formula & symmetry & case & functional & remark & result & expt. \\
\hline
Cu$_7$Si$_2$ & Cmcm & - & r2SCAN meta-GGA & - & density 7.96 g/cm³; energy above competing phases 41 meV/atom; cohesive energy 4.10 eV/atom; states at Fermi level 0.29 per eV per atom & - \\
BrMg$_2$P & Pna2$_1$ & - & HSE06 hybrid DFT & - & calculated least direct gap 2.97 eV; calculated band gap with spin-orbit coupling 2.80 eV & - \\
BaCaCo$_{14}$Er$_6$Si$_{14}$ & Pmma & - & r2SCAN meta-GGA & - & energy of formation -0.72 eV/atom & - \\
Ba$_5$H$_{30}$K$_6$Li$_4$Mg$_5$ & R3m & - & r2SCAN meta-GGA & - & calculated band gap 1.97 eV & - \\
Cd$_7$Mg$_{13}$Se$_{35}$SiZn$_{14}$ & P1 & - & HSEsol & - & density 4.59 g/cm³ & - \\
AgCu2TaS4 & P-42m & - & r2SCAN meta-GGA & - & shear modulus 20 GPa; Young's modulus 50 GPa & - \\
Cr$_3$OTi$_3$ & Fd$\bar{3}$m & (1 0 0) surface, no spin & r2SCAN meta-GGA & - & surface energy 2.93 J/m2 & - \\
Bi$_4$Ni$_2$Pb$_2$Tl & Pmn2$_1$ & - & r2SCAN meta-GGA & - & net moment 0.00 μB/atom & - \\
Ba2BeSb2 & Ibam & - & HSE06 hybrid DFT & - & calculated band gap 0.90 eV & - \\
AgNb & P4/nmm & (1 1 0) surface & r2SCAN meta-GGA & - & work function 4.48 eV & - \\
Al$_2$CrSe$_4$ & C2/m & - & r2SCAN+rVV10 & - & energy of formation -0.88 eV/atom & - \\
F$_8$NiTi & Imm2 & - & HSE06 hybrid DFT & - & calculated least direct gap 3.58 eV & - \\
NdOsSi$_3$ & I4mm & (1 0 0) surface & r2SCAN meta-GGA & - & work function 4.22 eV & - \\
CN$_4$Sc$_3$ThTi & C2/m & - & r2SCAN meta-GGA & - & volume 12.7 Å³/atom & - \\
La$_7$N$_{14}$SrZr$_6$ & R$\bar{3}$ & - & r2SCAN meta-GGA & - & shear modulus 104 GPa; Young's modulus 260 GPa & - \\
HfSSe$_2$ & P2$_1$/m & - & r2SCAN meta-GGA & - & volume 23.2 Å³/atom & - \\
GdO$_2$Sc & R$\bar{3}$m & (01$\bar{1}$2) surface & r2SCAN meta-GGA & - & ionization energy 2.91 eV & - \\
CaO$_4$Pd$_3$ & Pm$\bar{3}$n & - & r2SCAN meta-GGA & - & density 7.35 g/cm³; energy above competing phases -104 meV/atom; cohesive energy 4.57 eV/atom & - \\
Bi3Se4 & R-3m & - & r2SCAN+rVV10 & - & density 7.67 g/cm³; energy above competing phases 75 meV/atom; cohesive energy 2.96 eV/atom; states at Fermi level 0.37 per eV per atom & - \\
SmN & Fm-3m & no spin & r2SCAN meta-GGA & 4f levels left out & calculated band gap 0.19 eV & SmN (Fm-3m): optical gap 1.3 eV (give or take 0.1, at an unstated temperature, by optical reflection and transmission, on a polycrystalline film) \\
LaRh2B2 & I4/mmm & - & DFT (PBEsol) & - & shear modulus 83 GPa; Young's modulus 206 GPa & - \\
Li$_5$Se$_{49}$Ta$_{24}$ & Cm & - & r2SCAN+rVV10 & - & energy of formation -0.99 eV/atom & - \\
Sr4Ti4O11 & Amm2 & (100) surface & r2SCAN meta-GGA & - & surface energy 1.13 J/m2 & - \\
Al$_2$As$_2$Ba$_2$La$_8$O$_3$ & I4/mmm & - & r2SCAN+rVV10 & - & volume 26.8 Å³/atom & - \\
Ba$_6$Bi$_3$O$_2$ & I4/mmm & - & r2SCAN+rVV10 & - & energy of formation -1.77 eV/atom & - \\
Al$_4$C$_4$Th & I4/m & (1 2 0) surface & r2SCAN meta-GGA & - & surface energy 1.64 J/m2 & - \\
CdS$_{24}$Sc$_{22}$Se$_{24}$Tc & P1 & (0 1 1) surface & r2SCAN meta-GGA & - & surface energy 0.24 J/m2 & - \\
NSTh$_2$ & R$\bar{3}$m & (10$\bar{1}$1) surface & r2SCAN meta-GGA & - & surface energy 1.23 J/m2 & - \\
O$_4$SeTe & Ima2 & - & r2SCAN+rVV10 & - & energy of formation -0.95 eV/atom & - \\
NiGaGe & R-3m & - & DFT (PBEsol) & - & net moment 0.00 μB/atom & - \\
AlCu$_2$GaO$_4$ & Pc & - & HSE06 hybrid DFT & - & calculated band gap 1.47 eV & CuAl0.5Ga0.5O2 (alloy, R-3m): band gap 2.84 eV (optical absorption) \\
HgSc2F6 & Fd-3m & - & r2SCAN+rVV10 & - & shear modulus 32 GPa; Young's modulus 80 GPa & - \\